DFT results

When MnS (space group I-4m2) (+2% biaxial strain in the (001) plane) is calculated with HSE06, the net moment is 0.00 μB per atom. When ordered GeHf0.5Ti0.5O3 (space group P4/mmm, no. 123) is calculated with PBEsol, the density is 6.269 g/cm³, the mean distance to the nearest neighbour is 2.093 Å, the lattice constant a is 3.973 Å, the lattice constant c is 7.847 Å and the mean distance from the Ge site to its 12 nearest neighbours is 2.799 Å. When chalcopyrite lithium aluminum telluride is calculated with PBE+D3(BJ), the volume is 28.8 Å³ per atom. When ordered Hg0.25Cd0.75S0.75Te0.25 (space group Cm, no. 8) is calculated with PBEsol, the mean distance from the Cd site to its 4 nearest neighbours is 2.586 Å. When PdAuSn8 (space group C222, no. 21) (+0.8% biaxial strain in the (010) plane) is calculated with PBEsol, the volume is 24.3 Å³ per atom. When Ni2GaBi (space group Pmn21, no. 31) (+0.8% biaxial strain in the (001) plane) is calculated with MACE-MPA-0 (machine-learned potential), the volume is 16.3 Å³ per atom. When TaOTe (space group Pmn21, no. 31) (at 2.5 GPa) is calculated with r²SCAN, the calculated band gap is 0.00 eV. We ran PBE on paraelectric lithium niobate and found that its volume is 11.0 Å³ per atom. Experimentally, it has a volume of 10.29 Å³/atom (diffraction). We ran rVV10 on ordered GaTe0.25Se0.25S0.5 (space group P3m1, no. 156) and found that its energy of formation is -0.55 eV per atom. When B2 AuZn (-3.6% biaxial strain in the (001) plane) is calculated with SevenNet-0 (machine-learned potential), the volume is 16.4 Å³ per atom. Experiment gives unstrained AuZn (Pm-3m) a volume of 16.23 Å³/atom (diffraction). When MgMnO2 (space group R-3m, no. 166) is calculated with SCAN (remark: not the ground state), the net moment is 1.25 μB per atom. We ran PBE on InP (indium phosphide) and found that its volume is 26.4 Å³ per atom. Experiment gives it a volume of 25.03 Å³/atom (diffraction). We ran PBEsol on ScIn2AlO6 (space group P-6m2) and found that its volume is 11.8 Å³ per atom. When Cr3TaCN3 (space group P3m1, no. 156) (-1.6% uniaxial strain along [0001]) is calculated with PET-MAD-S 1.6 (machine-learned potential), the energy relative to the unstrained cell is 4.339 meV/atom and the uniaxial stress, positive in tension is -9.873 GPa. When ordered Sn0.2Ge0.8Te (space group Cm, no. 8) is calculated with r²SCAN, the calculated band gap is 0.50 eV. When NaLaVO4 (space group I4mm, no. 107) (no spin) is calculated with PBE, the energy relative to the ferromagnetic start is 59.75 meV per V atom. We ran PBE0@PBE on ordered CdS0.5Se0.5 (space group R3m, no. 160) and found that its calculated smallest direct gap is 2.301 eV. When PtPdNi2Si4 (space group Pm, no. 6) (+2.4% biaxial strain in the (100) plane) is calculated with PBEsol, the volume is 13.7 Å³ per atom. When GaSnN2 (space group R-3m, no. 166) (at 7.5 GPa) is calculated with r²SCAN, the density of states within about 0.2 eV of the Fermi level is 0.212 states/eV per atom and the mean Fermi velocity is 8.699 10⁵ m/s. We ran PBE on AlGa (space group P4/mmm) and found that its lattice constant a is 2.976 Å, its lattice constant c is 3.963 Å, its density is 4.574 g/cm³, its mean distance to the nearest neighbour is 2.891 Å, its shortest distance from Ga to its first shell of neighbours is 2.891 Å and its longest distance from Ga to its first shell of neighbours is 2.976 Å. We ran MACE-MPA-0 (machine-learned potential) on ordered Hg0.5Zn0.5S (space group R3m, no. 160) (on the lattice of CdZnS2) and found that its elastic constant C44 is 18.57 GPa, its Poisson's ratio (Hill average) is 0.347, its longitudinal speed of sound in a polycrystal is 3.909 km/s, its transverse speed of sound in a polycrystal is 1.890 km/s and its elastic Debye temperature is 222.0 K. We ran PET-OMat-S (machine-learned potential) on emplectite (CuBiS2) (+1.2% biaxial strain in the (001) plane) and found that its volume is 22.6 Å³ per atom. When unstrained CuBiS2 (Pnma) is measured, the volume is 21.85 Å³/atom (diffraction). We ran PBE on an atomically thin sheet of ZrSSe (+2% biaxial strain in its plane) and found that its lowest optical phonon at the zone centre (negative if imaginary) is 102.1 cm⁻¹. We ran LDA on Ga5P2As2Sb (space group I-4m2) and found that its volume is 22.1 Å³ per atom.